Calculated properties

1. IrSi [P6_3/mmc, No. 194]: optB88-vdW Debye temperature derived from elastic moduli 333.9 K
2. CrTi2NbN4 [Cm], spins up-up-down: DFT (r2SCAN) (remark: doubtful: the cells may differ in a second way, such as a distortion that only some of them made, so their differences needn't come from the stated change) N(E) within ~0.4 eV of E_F 0.367 states/eV per atom, E − E(FM start) 20.10 meV per Cr atom
3. Pd2PtCu5 [Cmmm]: DFT (r2SCAN) volumetric mass density 11.62 g/cc, nearest-neighbor distance averaged over all atoms 2.573 Å, a 7.005 Å, b 7.671 Å, lattice parameter c 3.859 Å, ⟨d⟩ from the Cu site to its 12 NNs 2.638 Å
4. TaRhAl5 [P4/mmm]: DFT (LDA) volume 15.6 A^3/atom
5. CoIn2 [Fddd, No. 70]: MACE-MPA-0 (machine-learned potential) volume 18.4 A^3/atom; vs experiment: volume = 18.46 Å³/atom (diffraction)
6. Hf4RuAg3 [P4/mmm]: vdW-DF2 volume 20.5 A^3/atom
7. ZnGa2Po4 [Ama2, No. 40]: PET-MAD-S 1.6 (machine-learned potential) bulk modulus K 31 GPa
8. C28H32CdO9 [C2, No. 5], under 1.5 GPa pressure: HSE06+D3(BJ) calculated band gap 3.65 eV
9. TiMnRh2 [P4/mmm, No. 123]: DFT (r2SCAN) (remark: not the ground state; doubtful: it relaxed to a cell whose proportions differ from the given one's by over 8%) volume 14.5 A^3/atom
10. CrNi2Ga [P4/mmm, No. 123]: DFT (PBEsol) volume 11.8 A^3/atom
11. MgNi2Ga [Fm-3m, No. 225]: LAK E_form -0.27 eV/atom
12. LiAgC2 [P-6m2, No. 187], +3% biaxial strain parallel to (0001), zero out-of-plane strain: hybrid DFT (HSE06) nearest-neighbor distance averaged over all atoms 1.720 Å, minimum first-shell distance around Ag 2.046 Å, maximum first-shell Ag–neighbour separation r_max 2.046 Å
13. MgAu5Ag2 [I4/mmm, No. 139], +1.5% biaxial strain parallel to (100), zero out-of-plane strain: MS-B86bl N(E) within ~0.2 eV of E_F 0.291 states/eV per atom
14. H4SnNCl3 [R3, No. 146], at the lattice parameters of H4SnNBr3: DFT (PBEsol) electron effective mass m* 0.79 m_e
15. CaMg5As4 [P-3m1, No. 164]: hybrid DFT (HSE06) calculated band gap 1.68 eV
16. thortveitite-type Sc2Ge2O7 [C2/m]: DFT (PBEsol) electron effective mass m* 0.59 m_e
17. cubic BaNbO3, under 12 GPa pressure: DFT (r2SCAN) calculated band gap 0.00 eV
18. CuCoSe2 [P-4m2, No. 115]: r2SCAN+SOC (remark: not the ground state) calculated band gap 0.00 eV
19. Cd2InVAs4 [I-4, No. 82]: PET-OMat-S (machine-learned potential) bulk modulus K 50 GPa
20. Na2InBiI6 [R3, No. 146]: DFT (r2SCAN) E_form -1.03 eV/atom
21. Ru4Pt3 [Imm2, No. 44]: PET-OMat-S (machine-learned potential) lowest zone-center optical phonon frequency (negative if imaginary) 77.44 cm-1
22. CaMn2Sb2 [P-3m1]: DFT (PBEsol) (remark: not the ground state) total magnetic moment per atom 1.20 μB/atom
23. Ni3Au4 [I4/mmm, No. 139], +1.2% [100] uniaxial strain: EAM (force field) strain energy 0.301 meV atom⁻¹, uniaxial normal stress (compression negative) 0.518 GPa
24. C5H5ClIN [P2_1/m, No. 11], uniaxially strained by -2.25% along [001], zero transverse strain: HSE06+D3 electron effective mass m* 2.67 m_e